crystal, space group, measured, method, remark, highest Γ-point phonon frequency [1/cm]
CaZnS4C4N4, I-4, -, r²SCAN, without LO-TO splitting, 2170
LaP3O9, C2/m, -, r²SCAN, without LO-TO splitting, 1262
Hf2N2S, P-3m1, -, r²SCAN+rVV10, without LO-TO splitting, 627
HfCu2Ba2Se5, C2/m, -, r²SCAN+rVV10, without LO-TO splitting, 216
potassium azide, C2/m, KN3 (I4/mcm): highest zone-centre phonon 2002 cm⁻¹ (infrared), r²SCAN, without LO-TO splitting, 2142
PtNa2C2, P-3m1, "highest zone-centre phonon 1845 cm⁻¹ (powder, Raman)", r²SCAN+rVV10, without LO-TO splitting, 1858
TiNaRbTe3, Cmcm, -, r²SCAN+rVV10, without LO-TO splitting, 314
LuRbO2, R-3m, -, r²SCAN, without LO-TO splitting, 498
elpasolite AlKCs2F6, -, -, r²SCAN, without LO-TO splitting, 553
orthorhombic Cu2BaSe2, -, -, r²SCAN, without LO-TO splitting, 196
rubidium metaborate, Fd-3m, -, r²SCAN, without LO-TO splitting, 994
AuRbO2, Cmcm, -, HSE06, without LO-TO splitting, 631
InHS2, Pmn2_1, -, r²SCAN, without LO-TO splitting, 2213
K2Te2, P-62m, -, r²SCAN+rVV10, without LO-TO splitting, 175
Sc3Ag2RbTe6, C2/m, -, r²SCAN+rVV10, without LO-TO splitting, 244
Na4Mg5Se5Cl4, I4/mmm, -, r²SCAN, without LO-TO splitting, 292